Simulation summary

According to LDA, ordered Ta<sub>0.5</sub>Nb<sub>0.5</sub>Bi (Imm2) (remark: doubtful) has an isotropic shear modulus μ (Hill approximation) of 45.90 GPa, a Young's modulus (Voigt–Reuss–Hill average) of 123.5 GPa, a polycrystalline Poisson's ratio ν (Hill average) of 0.345, a longitudinal acoustic velocity (polycrystalline average) of 3.873 km s⁻¹, an aggregate shear-wave velocity V<sub>S</sub> of 1.885 km s⁻¹ and a Debye temperature derived from elastic moduli of 224.2 K.
According to LDA, Y<sub>2</sub>Se<sub>2</sub>HI (Pmm2) (remark: doubtful: it includes the strain energy of another functional's geometry) has a ΔH<sub>f</sub> of -1.67 eV per atom.
According to LDA, alpha-WB (biaxial ε<sub>∥</sub> = -3%, (001) plane) has an atomic volume of 9.8 Å^3/atom. When unstrained WB (I41/amd) is measured, the volume is 10.27 Å³/atom (diffraction).
According to PBEsol, K<sub>2</sub>AgGaCl<sub>6</sub> (Fm-3m) (biaxial ε<sub>∥</sub> = -1.5%, (111) plane) has an atomic volume of 24.6 Å^3/atom.
According to PBEsol, BaFeO3 (Pm-3m) (spins alternating (110) planes) has a net magnetic moment μ of 0.00 μ_B/atom. Experimentally, BaFeO3 (cubic perovskite, Pm-3m) has a saturation moment per atom of 0.7 μB (powder, in a saturating field, magnetisation).
According to PBEsol, InAlO<sub>3</sub> (R32) (under uniaxial strain of +2.25% in the [1-100] direction) has an average transverse strain of -0.709 %.
According to PBEsol, a sheet of FeCrO4 (+3% uniaxial strain in its plane, at right angles to a shortest lattice vector) has a lattice parameter a of 2.778 Å, a lattice parameter b of 5.073 Å, a mean NN distance of 1.877 Å, a thickness between the outermost atoms of 1.886 Å, a minimum first-shell distance around Fe of 1.870 Å and a distance from Fe to its farthest first-shell neighbor of 1.923 Å.
At the PBE+U level, Tl<sub>3</sub>FeF<sub>6</sub> (Fm-3m) shows a ΔH<sub>f</sub> of -2.30 eV per atom.